DFT results

LC-ωPBE gives antimonselite (antimony selenide) (on the r2SCAN+rVV10 structure) a theoretical least direct gap of 5.24 eV. As measured, Sb2Se3 (Pnma) has a smallest direct gap of 1.22 eV.
r2SCAN+D4 gives bismuth copper oxyselenide in P4/nmm, no. 129 a theoretical least direct gap of 0.70 eV.
TASK predicts that scheelite-type barium tungstate (on the r2SCAN structure) has a theoretical least direct gap of 5.88 eV.
evGW0 gives scheelite-type SrMoO4 in I41/a (on the r2SCAN structure) a theoretical least direct gap of 6.58 eV.
HSE06, corrected for spin-orbit coupling predicts that CsCl-type cesium auride has a theoretical least direct gap of 1.69 eV.
evGW0 predicts that β-GaS in P63/mmc (on the r2SCAN+rVV10 structure) has a theoretical least direct gap of 3.28 eV. As measured, GaS (P63/mmc) has a smallest direct gap of 2.92 eV (modulated reflectance at room temperature).
evGW0 gives In2Na2SiS6 in Cc, no. 9 (on the r2SCAN structure) a theoretical least direct gap of 4.39 eV. In the lab, In2Na2SiS6 (Cc) shows a band gap of 3.27 eV (monoclinic).
HSE06 predicts that LaPO4 in P21/c (on the r2SCAN structure) has a theoretical least direct gap of 7.60 eV. Experiment gives it a band gap of 8.7 eV.
HISS gives Ti2Sm2O5S2 in I4/mmm, no. 139 (on the r2SCAN structure) (remark: 4f levels left out) a theoretical least direct gap of 2.49 eV. Experiment gives it a band gap of 2.0 eV (approximate value).
QSGW with the vertex predicts that chalcopyrite ZnGeAs2 in I-42d (on the r2SCAN structure) has a theoretical least direct gap of 1.17 eV. As measured, ZnGeAs2 (I-42d) has a band gap of 1.15 eV.
HISS predicts that Tl2TeI6 in P21/c, no. 14 (on the r2SCAN+rVV10 structure) has a theoretical least direct gap of 2.34 eV. Measurements on Tl2TeI6 (P21/c) find an optical gap of 1.47 eV (optical).
r2SCANh predicts that B2 cesium bromide (on the r2SCAN+rVV10 structure) has a theoretical least direct gap of 5.99 eV. In experiments on CsBr (Pm-3m), the band gap is 7.3 eV.
HSE06 gives NaCrSi2O6 in C2/c a theoretical least direct gap of 4.96 eV.
PBEsol gives hedenbergite (FeCaSi2O6) a theoretical least direct gap of 0.39 eV.
HSEsol gives KInTe2O6 in Pnma, no. 62 a theoretical least direct gap of 4.01 eV.
revTPSS gives In2Zn2S5 in R3m, no. 160 a theoretical least direct gap of 0.15 eV. Experiment gives it a band gap of 2.65 eV (IIIa, 77 K, direct, E perpendicular to c, reflection).